Simulation summary

Compound; Symmetry; System; Theory; Remark; Result; observed
TiRhCu2; I4/mmm; -; PET-OMAD-S (machine-learned potential); -; lowest optical phonon frequency at Γ (imaginary shown as negative) 158.9 1/cm; -
Zr3S3Se2Te; P3m1; -1.6% biaxial strain in the (0001) plane; r2SCAN+D3(BJ); -; "D(E) averaged from about 0.2 eV below to about 0.2 eV above EF 0.179 states/eV per atom; E_strained − E_unstrained 5.084 meV/atom; average in-plane stress (tensile positive) -2.041 GPa"; -
AlRh2Nb; P4/mmm; on the lattice of MoRh2Al; r²SCAN; -; "D(E) averaged from about 0.2 eV below to about 0.2 eV above EF 0.490 states/eV per atom; Fermi velocity averaged over the Fermi surface 6.253 10⁵ m/s; Drude plasma energy ħω_p averaged over directions 6.633 eV; intraband plasma frequency ωp (E ∥ ab) 6.557 eV; intraband plasma energy for polarisation parallel to the c axis 6.781 eV; orientation-averaged ρλ product 8.156 10⁻¹⁶ Ω m²"; -
L10 IrV; -; -0.5% biaxial strain in the (100) plane; r²SCAN; -; "c-axis lattice parameter 3.622 Å; volumetric mass density 14.90 g/cm^3; mean NN distance 2.650 Å; minimum first-shell coordination distance d_min of Ir 2.650 Å; longest center-to-vertex distance in the Ir coordination polyhedron 2.747 Å; strain component in the direction normal to (100) 0.335 %"; unstrained IrV (tetragonally distorted CsCl type, P4/mmm): a = 2.74, c = 3.68 Å
tellurium dioxide; C2; at 6 GPa; GGA-PBEsol; without LO-TO splitting; highest-frequency Γ mode without LO–TO splitting 705 1/cm; TeO2 (P43212) at ambient pressure: highest zone-centre phonon = 786 cm⁻¹ (single crystal, 85 K, Raman scattering)
Au2AgTa3; C2/m; -; r²SCAN; -; incompressibility 199 GPa; -
Ga2BaS2Te2; Cccm; -; GGA-PBEsol; -; average volume per atom 30.2 Å3/atom; -
ZnNiIrMo; I-4m2; -; r²SCAN; -; average volume per atom 13.3 Å3/atom; -
PtTiTe4; P-3m1; -; vdW-DF2; -; lowest optical phonon frequency at Γ (imaginary shown as negative) 18.53 1/cm; -
TaNTe; R-3m; -; HSE06+D3(BJ); -; theoretical energy band gap 0.00 eV; -
MgSb2O6; P-31m; -; GGA-PBEsol; doubtful: two programs disagree under PBEsol; E_form -1.75 eV per atom; MgSb2O6 (P42/mnm): formation enthalpy = -1733 kJ/mol (at 298 K, from the Gibbs energy and entropy)
potassium aluminum molybdate; P-3m1; -; HSE; -; theoretical lowest direct band-gap energy E_dir 5.598 eV; -